Computed values

## orthorhombic SiS₂, at 2 GPa
PET-OMAD-S+D3(BJ) (machine-learned potential) results
cell volume per atom: 20.3 Å3/atom
lab value: SiS2 (Ibam) at ambient pressure: volume 24.65 Å³/atom (diffraction)

## ScHO₂ in Cmc2₁
MACE-MPA-0+D3(BJ) (machine-learned potential) results
formation energy per atom: -2.83 eV atom⁻¹
lab value: ScHO2 (orthorhombic): formation enthalpy -1093.3 kJ/mol (298 K)

## LaCuOSe in P4/nmm, same cell size and shape as LaCuOTe
GW (G0W0@PBE) results
calculated VBM–CBM gap: 1.53 eV
lab value: unstrained LaCuOSe (tetragonal, P4/nmm): band gap 2.82 eV (direct)

## GeBi₂Sb₂Te₇ in P3m1, sheared by +0.75% between the [11̄00] and [0001] axes
rev-vdW-DF2 results
nearest-neighbor distance averaged over all atoms: 3.050 Å
shortest bond length from Ge to its first coordination sphere: 2.999 Å
maximum distance from Ge to its first-shell neighbors: 3.018 Å

## Ag3Cu3SnSb in Pmm2, at 16 GPa
revTPSS results
density of states within about 0.2 eV of the Fermi energy: 0.206 states/eV per atom

## baddeleyite-type HfO₂, (001) biaxial strain, ε = +0.75%
DFT (PBEsol) results
strain energy E_s: 1.603 meV atom⁻¹
half-trace of the in-plane stress tensor (compression negative): 3.234 GPa

## ordered Ga₀.₅Al₀.₅N in P3m1
DFT (LDA) results
remark: doubtful: it includes the strain energy of another functional's geometry
ΔE (vs. Cm phase): 2.86 meV atom⁻¹

## LaBiFe₂O₆ in R3
DFT (LDA) results
largest atomic spin magnetic moment: 3.859 Bohr magnetons

## InGa₅N₆ in Cm, +1% axial strain in the [001] direction
GFN1-xTB (tight binding) results
strain energy E_s: 0.682 meV atom⁻¹
uniaxial tensile stress (negative in compression): 1.599 GPa

## Mg2ScTa in Pmm2
DFT (PBE) results
density of states within about 0.2 eV of the Fermi energy: 0.972 states/eV per atom

## CdBi₂ in I4₁22
DFT (PBEsol) results
density: 8.857 g/cm3
nearest-neighbor distance averaged over all atoms: 2.941 Å
length of lattice vector a: 8.734 Å
lattice parameter c: 5.214 Å
average of the 4 shortest interatomic distances from the Bi site: 2.989 Å

## Fe3Ag3Ga2 in Pmmm
MACE-MPA-0 (machine-learned potential) results
Voigt–Reuss–Hill shear modulus: 38.57 GPa
E_VRH: 102.9 GPa

## CrNbN₂ in P6̄m2
MACE-MPA-0 (machine-learned potential) results
remark: not the ground state
cell volume per atom: 9.8 Å3/atom

## ordered Zr₀.₂₅Ti₀.₇₅Si₀.₅Ge₀.₅ in Pm
DFT (PBEsol) results
cell volume per atom: 15.8 Å3/atom

## MoIrGe₂ in P2₁, (001) biaxial strain, ε = -2.4%
DFT (r2SCAN) results
maximum distance from Mo to its first-shell neighbors: 3.147 Å

## ordered PbS₀.₅Se₀.₅ in R3̄m, under biaxial strain of +1.5% in the (0001) plane, other dimensions fixed
PW91 results
strain energy E_s: 4.200 meV atom⁻¹
half-trace of the in-plane stress tensor (compression negative): 1.596 GPa

## Sr₃Fe₂O₅F₂ in I4/mmm
PBE+U results
formation energy per atom: -2.85 eV atom⁻¹

## CuS₂ in Pnnm, +0.5% axial strain in the [100] direction
revPBE results
cell volume per atom: 17.3 Å3/atom
lab value: unstrained CuS2 (P21): volume 15.50 Å³/atom (293 K, diffraction)

## Cd₂SeSO₈ in Amm2, (001) biaxial strain, ε = +0.8%
PBE+D3(BJ) results
hole effective mass m_h* harmonically averaged over directions: 1.776 m0
strain energy E_s: 0.718 meV atom⁻¹
half-trace of the in-plane stress tensor (compression negative): 1.015 GPa

## SrCaZr2O6 in P4/mmm
DFT (PBEsol) results
CBM effective mass: 0.49 m0

## BaHfSb₂ in I4/mmm
PET-OMat-S (machine-learned potential) results
Voigt–Reuss–Hill shear modulus: 18.25 GPa
E_VRH: 47.50 GPa

## Cd3SeTe2 in Cm, -1% uniaxial strain along [001]
DFT (PBEsol) results
length of lattice vector a: 14.93 Å
cell parameter along the b axis: 4.524 Å
lattice parameter c: 12.54 Å
density: 5.799 g/cm3
nearest-neighbor distance averaged over all atoms: 2.723 Å
shortest bond length from Se to its first coordination sphere: 2.641 Å

## ordered Cd₀.₄Zn₀.₆S₀.₈Se₀.₂ in R3m, at 1 GPa
DFT (r2SCAN) results
hole effective mass m_h* harmonically averaged over directions: 0.372 m0

## ordered Mg₀.₅Cd₀.₅Cu₂SiSe₄ in Pm
DFT (PBEsol) results
CBM effective mass: 0.09 m0

## chalcopyrite CuInS₂, (001) biaxial strain, ε = -2%
PET-MAD-S 1.6 (machine-learned potential) results
cell volume per atom: 20.9 Å3/atom
lab value: unstrained CuInS2 (I-42d): volume 21.04 Å³/atom (diffraction)

## GaB3P4 in P-43m
GW (G0W0@PBE) results
calculated VBM–CBM gap: 1.05 eV

## BaAg₂ZrTe₄ in Cmm2, +1% axial strain in the [010] direction
DFT (PBE) results
maximum distance from Ba to its first-shell neighbors: 3.812 Å
average transverse strain: -0.139 %

## NaCuMnF₆ in P4₂nm
PBE+U results
largest atomic spin magnetic moment: 3.890 Bohr magnetons

## La3Ti2N3O4 in I-4m2
PBEsol0 results
calculated VBM–CBM gap: 2.92 eV

## GaY₂BN₄ in Pm
DFT (PBEsol) results
density: 5.572 g/cm3
nearest-neighbor distance averaged over all atoms: 1.817 Å
length of lattice vector a: 4.881 Å
cell parameter along the b axis: 3.282 Å
lattice parameter c: 5.853 Å
cell angle beta (conventional cell): 92.41 °

## K₃NaCuCl₆ in R3̄m
DFT (PBEsol) results
net spin moment: 0.09 μ_B/atom

## Mn2BiBr in P3m1
HSEsol results
calculated lowest direct bandgap: 0.530 eV
largest atomic spin magnetic moment: 4.463 Bohr magnetons